DFT results

Measurements on Ag2MoO4 (Fd-3m) find a volume of 14.45 Å³/atom (298 K, diffraction). PBE gives Ag2MoO4 in Fddd a volume of 18.1 Å³ per atom. HSE06 predicts that BaCaSi in Pnma has a calculated band gap of 0.67 eV. PBE predicts that Tm4Nb2O11 in C2/m has a volume of 12.3 Å³ per atom. HSE06 predicts that BaSi3O7 in C2 has a calculated least direct gap of 6.40 eV. r2SCAN+U gives Na4FeO4 in C2/c a formation energy of -1.57 eV per atom. r2SCAN predicts that V4Ir4Be2Ge3 in R3m (no spin) has a volume of 14.7 Å³ per atom. r2SCAN gives TiAuIn in F-43m a density of 9.60 g/cm³, an energy above competing phases of -2 meV/atom and a cohesive energy of 3.89 eV/atom. r2SCAN predicts that CsIrSe2 in R-3m has a volume of 25.5 Å³ per atom. r2SCAN+U fit to orders predicts that FeClF2 in P42/mnm (transition: Néel) has a mean-field Néel temperature by the fit to orders of 341 K, a Curie-Weiss temperature by the fit to orders of -334 K, a magnon bandwidth by the fit to orders of 38 meV and a magnon speed by the fit to orders of 12.2 km/s. r2SCAN predicts that CaSi2 in P63/mmc has a net magnetic moment of 0.00 μB per atom. r2SCAN predicts that CsRbS2 in Imm2 has a formation energy of -1.10 eV per atom. In experiments on Li2CO3 (C2/c), the density is 2.111 g/cm³ (given as specific gravity). r2SCAN predicts that Li2CO3 in Cc has a density of 1.87 g/cm³ and a cohesive energy of 5.19 eV/atom. r2SCAN gives SnGe2O6 in P4_2/mnm a density of 6.51 g/cm³, an energy above competing phases of 36 meV/atom and a cohesive energy of 4.92 eV/atom. r2SCAN predicts that PtAu8In in Cmmm has a formation energy of -0.09 eV per atom. r2SCAN gives Mg2TaB4 in P6/mmm a volume of 11.3 Å³ per atom. r2SCAN predicts that FeSb2 in Pnnm has a largest atomic moment of 2.13 μB, a magnetisation of 0.00 T, a size of the spin polarisation at Fermi level of 0.0 % and a lead of parallel spins over the best other order of -24 meV per magnetic atom. r2SCAN predicts that WOsPt in P2_1/m has a volume of 14.9 Å³ per atom. PBE gives WIr3 in Pm-3m a shear modulus of 211.1 GPa and a Young's modulus of 527 GPa. r2SCAN+U, with Eu²⁺ and U = 5 eV predicts that EuNi3Cu2 in P6/mmm has a position of the lowest empty 4f level by r2SCAN+U of 8.8 eV and a position of the highest filled 4f level by r2SCAN+U of -0.8 eV. r2SCAN predicts that MoCoP2 in P63/mmc has a shear modulus of 129 GPa and a Young's modulus of 324 GPa. r2SCAN+U predicts that Ba2NiTeO6 in Fm-3m has a largest atomic moment of 1.73 μB, a magnetisation of 0.00 T and a lead of parallel spins over the best other order of -25 meV per magnetic atom. r2SCAN predicts that ScCo6SiP3 in P-6m2 has a formation energy of -0.68 eV per atom. r2SCAN+U gives LiCrSiO4 in Cmcm a formation energy of -2.69 eV per atom. r2SCAN predicts that KNaCd2P2 in Pnnm has a density of 3.78 g/cm³, an energy above competing phases of 46 meV/atom and a cohesive energy of 2.23 eV/atom.